crystal	space group	experimental value	method	result
scheelite-type BaMoO4	I41/a	optical gap = 4.5 eV (scheelite, powder, ball-milled 5 h at 500 rpm, crystallite size 24 nm, UV-Vis absorption)	PBE0	calculated least direct gap 6.50 eV
rock-salt CrN	Fm-3m	volume = 8.92 Å³/atom (diffraction)	DFT-PBE	volume 8.8 Å³/atom